Calculated properties

DFT (r2SCAN) run on LiFeO2 [P63mc] (remark: not the ground state) finished: max. atomic spin moment ms = 4.089 Bohr magnetons [measured: LiFeO2 (tetragonal, I41/amd): ordered moment 4.5 μB (for Fe, 77 K)]
PBE+U run on Gd2ScNbO7 [Imma] finished: max. atomic spin moment ms = 6.840 Bohr magnetons
HSEsol run on ScBi2FeO6 [R3], -1.5% [0001] uniaxial strain (remark: not the ground state) finished: max. atomic spin moment ms = 3.971 Bohr magnetons
DFT-PBE run on YNi6Sn4Ge2 [P6/mmm] finished: max. atomic spin moment ms = 0.000 Bohr magnetons
DFT-PBE run on YMn2O4 [C2/c] (remark: not the ground state) finished: max. atomic spin moment ms = 3.844 Bohr magnetons
PBE+U run on Mg2Mn2Nb2O9 [P-3c1] finished: max. atomic spin moment ms = 4.590 Bohr magnetons
r2SCAN+rVV10 run on InCr2FeO4Cl4, 2D form (remark: not the ground state) finished: max. atomic spin moment ms = 3.887 Bohr magnetons
DFT (r2SCAN) run on Ag2InVF7 [Imma] finished: max. atomic spin moment ms = 2.490 Bohr magnetons
DFT-PBEsol run on BiCrO3 [P4mm], under 6 GPa pressure finished: max. atomic spin moment ms = 2.649 Bohr magnetons [measured: BiCrO3 (monoclinic distorted perovskite, C2/c) at ambient pressure: ordered moment 2.55 μB (powder, for Cr, neutron diffraction)]
DFT-PBEsol run on NaCrMn3O8 [P-1] finished: max. atomic spin moment ms = 2.709 Bohr magnetons
PBE+U run on SrMn4InO7 [Cmc21] finished: max. atomic spin moment ms = 4.490 Bohr magnetons
r2SCAN+rVV10 run on CuBr2, 2D form (remark: doubtful: it relaxed to a cell whose proportions differ from the given one's by over 8%) finished: max. atomic spin moment ms = 0.503 Bohr magnetons
DFT (r2SCAN) run on ordered VS0.5Se1.5, 2D form finished: max. atomic spin moment ms = 1.073 Bohr magnetons
PBE+U run on AuFeO3 [Cm] finished: max. atomic spin moment ms = 4.230 Bohr magnetons
r2SCAN+rVV10 run on BiFeO3 [P4mm] finished: max. atomic spin moment ms = 3.935 Bohr magnetons [measured: BiFeO3 (rhombohedrally distorted perovskite, R3c): ordered moment 4.11 μB (single crystal, for Fe)]
PBE+U run on MnS [R-3m], biaxially strained by +3.6% in the (0001) plane finished: max. atomic spin moment ms = 4.446 Bohr magnetons [measured: unstrained MnS (α, Fm-3m): ordered moment 5 μB (for Mn, 4.2 K)]